Pb2SiO4 (lead orthosilicate) [No. 15] by r2SCAN meta-GGA => volume 16.1 Å3/atom; vs observed: Pb2SiO4 (C2): volume = 16.01 Å³/atom (diffraction)
Y2Sc3Pd4Si6 [Immm] by r2SCAN meta-GGA => average QTAIM atomic volume of Y 14.0 Å^3, average QTAIM atomic volume of Sc 11.7 Å^3, average QTAIM atomic volume of Pd 21.1 Å^3, average QTAIM atomic volume of Si 19.4 Å^3
BaPtCuAl5 [No. 44] by r2SCAN meta-GGA => elastic shear modulus 56.3 GPa, Young's modulus 136 GPa, Poisson coefficient 0.21, mass density 5.71 g/cm^3, B 77.4 GPa, universal anisotropy index A^U 0.15
InTiVF6 [No. 15] by HSE06 hybrid DFT => theoretical electronic band gap 2.79 eV
CaAu2Al2 [No. 129] by r2SCAN meta-GGA => enthalpy of formation -0.69 eV per atom
Ca3RhAs2 [No. 62] by r2SCAN meta-GGA => product of resistivity and electron mean free path along the least favourable axis 388 ×10⁻¹⁶ Ω m²
AgNbO3 [Pm-3m] by r2SCAN meta-GGA => B0 213 GPa
Pr11Ni4In9 [Cmmm] by r2SCAN meta-GGA => total mag. moment w/o 4f contribution 0.00 μB per formula unit
K2Na2P4O12·2H2O [No. 2] by r2SCAN meta-GGA => elastic shear modulus 14.4 GPa, Young's modulus 36.8 GPa, Poisson coefficient 0.28, mass density 2.37 g/cm^3, B 27.2 GPa, universal anisotropy index A^U 0.28
CaLaAgS3 [No. 62] by r2SCAN meta-GGA => distance to the convex hull 92 meV per atom, E_coh 4.79 eV per atom, mass density 4.59 g/cm^3
C28H28Br2Cd2N4O10 [No. 2] by r2SCAN+rVV10 => hole mass 9° off the c-axis 48 m_e
ScNiSi [No. 62] by r2SCAN meta-GGA => L* value 74, CIELAB a* (+ red, − green) 3, b* (CIELAB color) 4, chroma in the CIE L*a*b* colour space 5